DFT results

Calculations on the neutral Ga vacancy in monoclinic ordered Sc0.5Ga0.5N in C2/m (supercell size: 32 atoms) with HSE06 hybrid DFT yield a theoretical largest eigenvalue gap in the neighborhood of the Fermi level of 2.460 eV and a theoretical energy gap between occupied and unoccupied states of 0.000 eV.
Calculations on Cr substituting for In in InN in F-43m (1 in 16) with HSE06 hybrid DFT (remark: doubtful: the moment doesn't fit the electron count, so bands are partly filled on this k-mesh) yield a theoretical largest eigenvalue gap in the neighborhood of the Fermi level of 0.422 eV, a theoretical energy gap between occupied and unoccupied states of 0.000 eV, a total magnetic moment per cell of 2.75 μB and a largest local spin magnetic moment μ_spin of 2.053 μB. In the lab, undoped InN (zincblende, F-43m) shows a band gap of 0.61 eV (direct).
Calculations on As substituting for Al in 2H-CuAlO2 in P63/mmc (1 in 8) with HSE06 hybrid DFT yield a theoretical largest eigenvalue gap in the neighborhood of the Fermi level of 2.443 eV and a theoretical energy gap between occupied and unoccupied states of 2.443 eV.
Calculations on the neutral Se vacancy in tetragonal Cd6SSe2Te3 in P-4m2 (supercell size: 24 atoms) with DFT (PBEsol) yield a theoretical largest eigenvalue gap in the neighborhood of the Fermi level of 0.709 eV and a theoretical energy gap between occupied and unoccupied states of 0.709 eV.
With GAM, we obtain for Ag3VS3Se in R3m a theoretical largest eigenvalue gap in the neighborhood of the Fermi level of 0.615 eV and a theoretical energy gap between occupied and unoccupied states of 0.615 eV.
Calculations on Ca-site Na in brownmillerite-type dicalcium aluminate (sublattice concentration 1/8) with SCAN+rVV10 (remark: doubtful: the moment doesn't fit the electron count, so bands are partly filled on this k-mesh) yield a theoretical largest eigenvalue gap in the neighborhood of the Fermi level of 4.218 eV and a theoretical energy gap between occupied and unoccupied states of 0.000 eV.
With HSE06 hybrid DFT, we obtain for Mg-site Nb in chalcopyrite magnesium silicon arsenide (sublattice concentration 1/16) (remark: doubtful) a theoretical largest eigenvalue gap in the neighborhood of the Fermi level of 0.590 eV and a theoretical energy gap between occupied and unoccupied states of 0.590 eV. In experiments on undoped MgSiAs2 (I-42d), the band gap is 1.83 eV.
With r2SCAN meta-GGA, we obtain for Sb-site P (site 4 of 6) in orthorhombic ordered In0.625Al0.375Sb in Amm2 (sublattice concentration 1/16) a theoretical largest eigenvalue gap in the neighborhood of the Fermi level of 0.641 eV and a theoretical energy gap between occupied and unoccupied states of 0.641 eV.
With DFT (PBEsol), we obtain for Se-site I in a sheet of ordered GaSe0.5S0.5 (sublattice concentration 1/8) a theoretical largest eigenvalue gap in the neighborhood of the Fermi level of 1.500 eV and a theoretical energy gap between occupied and unoccupied states of 0.169 eV.
Calculations on the neutral Se vacancy (next to 4 Zn) in monoclinic ordered Mg0.5Zn0.5Se in Cm (biaxial ε_∥ = +0.8% in (10-10) ({211} in cubic indices), 32 atoms/cell) with HSE06 hybrid DFT yield a theoretical largest eigenvalue gap in the neighborhood of the Fermi level of 2.184 eV and a theoretical energy gap between occupied and unoccupied states of 2.184 eV.
Calculations on Rb-site K (4-fold site) in orthorhombic Rb2PdO2 in Cmc2_1 (sublattice concentration 1/12) with DD-RSH-CAM yield a theoretical largest eigenvalue gap in the neighborhood of the Fermi level of 4.999 eV and a theoretical energy gap between occupied and unoccupied states of 4.999 eV.
Calculations on H substituting for O in LiNbO3-type ZnSnO3 in R3c (1 in 24) with DFT-LDA yield a theoretical largest eigenvalue gap in the neighborhood of the Fermi level of 1.503 eV and a theoretical energy gap between occupied and unoccupied states of 0.000 eV. In the lab, undoped ZnSnO3 (R3c) shows a band gap of 3.4 eV.
Calculations on Sn-site Ta (site 1 of 2) in monoclinic Ca2Sn3O8 in C2/m (sublattice concentration 1/6) with HSE06 hybrid DFT yield a theoretical largest eigenvalue gap in the neighborhood of the Fermi level of 3.879 eV and a theoretical energy gap between occupied and unoccupied states of 0.000 eV.
Calculations on Hg substituting for Cd in Rb2CdZnF6 in Fm-3m (1 in 4) with DFT-LDA yield a theoretical largest eigenvalue gap in the neighborhood of the Fermi level of 2.330 eV and a theoretical energy gap between occupied and unoccupied states of 2.330 eV.
Calculations on In8TeS2Se5 in P3m1 with HSE06+D3(BJ) yield a theoretical largest eigenvalue gap in the neighborhood of the Fermi level of 0.949 eV and a theoretical energy gap between occupied and unoccupied states of 0.949 eV.
With mBJ, we obtain for a neutral Be-on-Cd antisite in trigonal BeCdSSe in P3m1 (supercell size: 36 atoms) a theoretical largest eigenvalue gap in the neighborhood of the Fermi level of 2.219 eV and a theoretical energy gap between occupied and unoccupied states of 2.219 eV.
Calculations on Ge-site Pb (site 3 of 3) in calcium metagermanate wollastonite (sublattice concentration 1/6) with HSE06 hybrid DFT yield a theoretical largest eigenvalue gap in the neighborhood of the Fermi level of 4.066 eV and a theoretical energy gap between occupied and unoccupied states of 4.066 eV.
With HSE06 hybrid DFT, we obtain for the neutral Cl vacancy (site 2 of 3) in monoclinic TlZnCl3 in Cc (supercell size: 30 atoms) a theoretical largest eigenvalue gap in the neighborhood of the Fermi level of 2.371 eV, a theoretical energy gap between occupied and unoccupied states of 1.441 eV, a total magnetic moment per cell of 1 μB and a largest local spin magnetic moment μ_spin of 0.166 μB.
With r2SCAN meta-GGA, we obtain for O-site H (site 2 of 3) in monoclinic Ba2WO3F4 in Cc (sublattice concentration 1/12) a theoretical largest eigenvalue gap in the neighborhood of the Fermi level of 2.983 eV and a theoretical energy gap between occupied and unoccupied states of 1.285 eV.
Calculations on Zn-site Mg in monoclinic zinc metavanadate in C2 (sublattice concentration 1/4) with DFT (PBEsol) (remark: doubtful: this method may have relaxed the cell to another structure than the given one) yield a theoretical largest eigenvalue gap in the neighborhood of the Fermi level of 2.495 eV and a theoretical energy gap between occupied and unoccupied states of 2.495 eV. As measured, undoped ZnV2O6 (C2/m) has a band gap of 2.09 eV (powder, diffuse reflectance).
Calculations on orthorhombic Y2ScN3 in Cmc2_1 with MGGAC yield a theoretical largest eigenvalue gap in the neighborhood of the Fermi level of 1.542 eV and a theoretical energy gap between occupied and unoccupied states of 1.542 eV.
With DFT (PBEsol), we obtain for Br substituting for S in SnSSe in F-43m (1 in 16) a theoretical largest eigenvalue gap in the neighborhood of the Fermi level of 0.442 eV and a theoretical energy gap between occupied and unoccupied states of 0.000 eV. Experimentally, SnSSe (alloy, P-3m1) has a band gap of 1.59 eV (nanostructure, diffuse reflectance).
Calculations on S substituting for O (next to 1 Hf and 2 Sn) in HfSn2GeO8 in P-4m2 (1 in 16) with vdW-DF2 yield a theoretical largest eigenvalue gap in the neighborhood of the Fermi level of 0.688 eV and a theoretical energy gap between occupied and unoccupied states of 0.688 eV.
Calculations on the neutral W vacancy (4-fold site) in monoclinic potassium neodymium tungstate in C2/m (supercell size: 24 atoms) with DD-r2SCANH (remark: doubtful: the result may owe much to the strain of another method's geometry) yield a theoretical largest eigenvalue gap in the neighborhood of the Fermi level of 3.793 eV and a theoretical energy gap between occupied and unoccupied states of 3.793 eV.